We ran PBE on AlBN2 (R3m) (-2% biaxial strain in the (11-20) plane) and found that its cell volume per atom is 8.2 Å³ per atom.
When InI (P63/mmc) (fixed LaI cell) is calculated with PBE, the DOS within ~0.2 eV of EF is 0.110 states/eV per atom.
When TiCuAl (F-43m) is calculated with r2SCAN, the E_f is -0.23 eV per atom.
When wurtzite BN (under 9 GPa pressure) is calculated with PBEsol, the ΔV/V is -2.209 %.
We ran PBEsol on Ni3Hf2S2 (R-3m) and found that its stiffness matrix element C33 is 288.4 GPa, its stiffness matrix element C44 is 53.85 GPa, its ν_VRH is 0.334, its vL (polycrystal) is 4.864 km/s, its transverse sound velocity vt of the polycrystalline aggregate is 2.429 km/s and its ΘD (elastic) is 334.9 K.
We ran PBEsol on body-centered tetragonal In and found that its cell volume per atom is 25.6 Å³ per atom. Experimentally, it has a volume of 26.02 Å³/atom (diffraction).
We ran PBEsol on 6H-SiC (P63mc) (+1.5% uniaxial strain along [0001]) and found that its mh* (harmonic average over directions) is 0.703 m₀, its ΔE vs. the undeformed cell is 3.678 meV atom⁻¹ and its uniaxial stress (+ tensile, − compressive) is 7.817 GPa. In the lab, unstrained SiC (6H, P63mc) shows a hole mass of 1 m_e.
We ran PBEsol on AlB2-type ZrB2 (P6/mmm) and found that its DOS within ~0.2 eV of EF is 0.102 states/eV per atom, its unscreened plasma energy averaged over polarisation directions is 4.420 eV, its free-carrier plasma energy in the ab plane is 4.496 eV, its Drude plasma frequency for light polarized along c is 4.263 eV, its orientationally averaged ρλ figure of merit is 23.08 10⁻¹⁶ Ω m² and its in-plane ρ0 × λ (⊥ c) is 22.20 10⁻¹⁶ Ω m².